{"formula": "RuGa2", "sg": "Fddd", "xc": "HSE06", "calculated minimum direct energy gap [eV]": 1.52, "calculated SOC-corrected band gap [eV]": 0.57, "theoretical density [g/cm³]": 9.55, "formation energy ΔEcp relative to the most competing phases [meV atom⁻¹]": -59, "experimental value": "optical gap = 0.85 eV (300 K, direct)"}
{"formula": "BiRhO3", "sg": "Pnma", "xc": "HSE06", "calculated minimum direct energy gap [eV]": 2.02, "calculated SOC-corrected band gap [eV]": 1.71, "theoretical density [g/cm³]": 9.97, "experimental value": "band gap = 1.3 eV (powder, diffuse reflectance)"}
{"formula": "TlIn2O3(OH)3", "sg": "Pmn21", "xc": "HSE06+D3", "calculated minimum direct energy gap [eV]": 2.74, "calculated SOC-corrected band gap [eV]": 2.66, "theoretical density [g/cm³]": 7.27, "formation energy ΔEcp relative to the most competing phases [meV atom⁻¹]": 6}
{"formula": "Mg4Ga6Se13", "sg": "I-43m", "xc": "r²SCAN+rVV10", "calculated minimum direct energy gap [eV]": 1.61}
{"formula": "Ge2Sb2O9", "sg": "C2/c", "xc": "HSE06", "calculated minimum direct energy gap [eV]": 2.76}
{"formula": "Co2Cr3O12", "sg": "R-3", "xc": "HSE06", "calculated minimum direct energy gap [eV]": 3.17}
{"formula": "SnIr2Te2S", "sg": "Pm", "xc": "HSE06", "calculated minimum direct energy gap [eV]": 1.20}
{"formula": "ordered Hf0.5Zr0.5O2", "sg": "C2/m", "xc": "HSE06", "calculated minimum direct energy gap [eV]": 6.43}
{"formula": "BaLaAlTiO6", "sg": "P4/nmm", "xc": "HSE06", "calculated minimum direct energy gap [eV]": 4.40, "calculated SOC-corrected band gap [eV]": 4.39}
{"formula": "MoTeSe", "sg": "Pnnm", "xc": "HSE06", "calculated minimum direct energy gap [eV]": 1.38, "calculated SOC-corrected band gap [eV]": 1.20}
{"formula": "SrNb2O6", "sg": "P-31m", "xc": "HSE06", "calculated minimum direct energy gap [eV]": 5.31, "calculated SOC-corrected band gap [eV]": 5.29, "experimental value": "SrNb2O6 (P21/c): band gap = 4.18 eV (powder, UV-vis diffuse reflectance absorption edge)"}
{"formula": "Rb4Mg2S5", "sg": "P1", "xc": "HSE06", "calculated minimum direct energy gap [eV]": 3.64}
{"formula": "AgIn3P2Te2", "sg": "P-4m2", "xc": "HSE06", "calculated minimum direct energy gap [eV]": 0.73}
{"formula": "Nd2O3", "sg": "R-3", "xc": "HSE06", "remark": "4f levels left out", "calculated minimum direct energy gap [eV]": 5.12, "calculated SOC-corrected band gap [eV]": 5.07, "experimental value": "Nd2O3 (Ia-3): optical gap = 4.8 eV (give or take 0.1, at an unstated temperature, by spectroscopic ellipsometry, on an epitaxial film); Nd2O3 (P-3m1): band gap = 4.7 eV"}
{"formula": "Ba2SrTi2O7", "sg": "I4/mmm", "xc": "HSE06", "calculated minimum direct energy gap [eV]": 3.60}
{"formula": "Mg3ZnTe4", "sg": "P3m1", "xc": "HSE06", "calculated minimum direct energy gap [eV]": 1.77, "calculated SOC-corrected band gap [eV]": 0.85}